Calculated properties

We ran DFT-LDA on trigonal CdSnAs2 (cadmium tin arsenide) (space group P3m1) (at 2 GPa) and found that its density of states within about 0.2 eV of the Fermi energy is 0.210 states/eV per atom and its mean carrier speed at the Fermi energy is 3.346 10⁵ m/s.
When monoclinic In3Ga5As8 (space group Pm) is calculated with GFN1-xTB (tight binding), the volume per atom is 24.4 Å^3/atom.
We ran DFT-LDA on wurtzite cadmium(II) sulfide and found that its volume per atom is 24.4 Å^3/atom. When it is measured, the volume is 25.12 Å³/atom (diffraction).
When rhombohedral In3GaS6 (space group R3) (-1.5% biaxial strain in the (0001) plane) is calculated with HSEsol, the calculated Eg is 1.33 eV.
When monoclinic Y2TaNbO8 (space group C2) (+1.5% uniaxial strain along [001], other dimensions held) is calculated with r2SCAN meta-GGA, the effective mass of electrons is 3.27 m0.
When AlZr2NbO8 (space group I-4) (-3% uniaxial strain along [001]) is calculated with DFT (PBEsol), the volume per atom is 10.3 Å^3/atom.
When trigonal Au7GeSi (space group P3m1) is calculated with r2SCAN+rVV10, the density of states within about 0.2 eV of the Fermi energy is 0.312 states/eV per atom.
We ran PET-OMat-S (machine-learned potential) on orthorhombic TaW2CN2 (space group Amm2) and found that its volume per atom is 10.7 Å^3/atom.
We ran HSE06@PBE on monoclinic Hf2S3O (space group P2_1) (-0.8% biaxial strain in the (100) plane) and found that its calculated smallest valence-to-conduction band gap at the same k-point is 2.579 eV.
We ran r2SCAN meta-GGA on tetragonal GaBN2 (space group P-4m2) and found that its effective mass of electrons is 0.46 m0.
When triclinic Sc2TaNbO8 (space group P1) is calculated with DFT (PBEsol), the volume per atom is 11.7 Å^3/atom.
We ran DFT-LDA on cubic SrRuO3 (space group Pm-3m) and found that its magnetic moment is 0.19 μ_B/atom. Measurements on SrRuO3 (GdFeO3-type orthorhombic perovskite, Pnma) find a saturation moment per atom of 0.32 μB (approximate).
We ran DFT (PBE) on cubic Fe3N4 (space group Fd-3m) and found that its magnetic moment is 0.41 μ_B/atom.
When BiSbSe4 (space group Cmcm) is calculated with PBE+D3(BJ) (remark: doubtful: it includes the strain energy of another functional's geometry), the E_form is 0.04 eV/atom.
When tetragonal BaSrNbTiO6 (space group P4mm) (+1.2% biaxial strain in the (001) plane) is calculated with DFT (PBEsol), the volume per atom is 13.0 Å^3/atom.
When cubic Sr2ZrTiO6 (space group Fm-3m) is calculated with DFT (PBEsol), the mass density is 5.275 g/cm3, the average nearest-neighbor distance ⟨dNN⟩ is 2.137 Å, the lattice parameter a is 8.024 Å and the minimum distance from Ti to any other atom is 1.947 Å.